DFT results

r2SCAN predicts that Mg<sub>4</sub>W<sub>3</sub>TeO<sub>16</sub> [P2] has a volume of 10.9 Å³ per atom.
HSE06 gives Zn<sub>4</sub>GaAl<sub>5</sub>S<sub>12</sub> [P1] a volume of 21.9 Å³ per atom.
r2SCAN predicts that Ni6SnSb [P4/mmm] has a volume of 12.5 Å³ per atom.
LDA gives BaAl<sub>2</sub>As<sub>2</sub> [P6<sub>3</sub>/mmc] a volume of 25.2 Å³ per atom.
r²SCAN+rVV10 gives Cd<sub>2</sub>Zn<sub>2</sub>PSe<sub>2</sub>Br [P1] a volume of 25.5 Å³ per atom.
r2SCAN predicts that La<sub>2</sub>LuThN<sub>4</sub> [P2/m] has a volume of 16.9 Å³ per atom.
r2SCAN predicts that BaInI<sub>3</sub> [Pnma] has a volume of 43.5 Å³ per atom.
r²SCAN+D4 gives Hf<sub>3</sub>TiPoTe [P4mm] a volume of 24.8 Å³ per atom.
HSE06 gives Ca6SnO8 [Cmmm] a volume of 14.2 Å³ per atom.
r2SCAN predicts that Rb<sub>2</sub>CaSbO<sub>3</sub>F<sub>3</sub> [R3m] has a volume of 15.9 Å³ per atom.
r2SCAN gives HfZr3I4F12 [C2/m] a volume of 21.6 Å³ per atom.
When TiS2 (C2/m) is measured, the volume is 39.12 Å³/atom (diffraction). r²SCAN+rVV10 gives TiS<sub>2</sub> [Pnma] a volume of 19.2 Å³ per atom.
Experimentally, CuWO4 (P-1) has a volume of 11.10 Å³/atom (diffraction). r2SCAN gives triclinic CuWO<sub>4</sub> a volume of 11.1 Å³ per atom.
r²SCAN+rVV10 gives La<sub>4</sub>O<sub>4</sub>N [R-3m] a volume of 17.0 Å³ per atom.
r2SCAN gives Ca<sub>2</sub>YHf<sub>3</sub>Sb<sub>6</sub> [C2/m] a volume of 27.5 Å³ per atom.
r²SCAN+rVV10 predicts that Sr<sub>9</sub>C<sub>28</sub>O<sub>6</sub> [P312] has a volume of 12.0 Å³ per atom.
HSE06 gives ZnTiO3 [C2/m] a volume of 11.1 Å³ per atom.
Experimentally, RbF (Fm-3m) has a volume of 22.43 Å³/atom (diffraction). r²SCAN+rVV10 gives rock-salt RbF [Fm-3m] a volume of 21.8 Å³ per atom.
r2SCAN gives CaCu<sub>2</sub> [Imma] a volume of 18.2 Å³ per atom.
r2SCAN predicts that Os5Si4 [R-3m] has a volume of 13.6 Å³ per atom.
Measurements on Bi2CuO4 (P4/ncc) find a volume of 14.96 Å³/atom (30 K, diffraction). r²SCAN+U predicts that Bi<sub>2</sub>CuO<sub>4</sub> [P4/ncc] has a volume of 15.1 Å³ per atom.
r2SCAN predicts that Mo<sub>6</sub>GaSi<sub>11</sub> [P2<sub>1</sub>/m] has a volume of 14.2 Å³ per atom.
r2SCAN predicts that Hf<sub>15</sub>Pb<sub>6</sub>C<sub>10</sub> [P-3m1] has a volume of 16.8 Å³ per atom.
r2SCAN predicts that CsSc<sub>3</sub>HfS<sub>6</sub> [P2<sub>1</sub>/m] has a volume of 24.6 Å³ per atom.